Within vdW-DF-cx, fcc Nb is found to have a cell volume per atom of 18.3 Å^3/atom. Experiment gives Nb (Im-3m) a volume of 18.07 Å³/atom (diffraction). MoWO6 (Imma) (at p = 4 GPa) was studied in MACE-MPA-0 (machine-learned potential), where its cell volume per atom equals 14.2 Å^3/atom.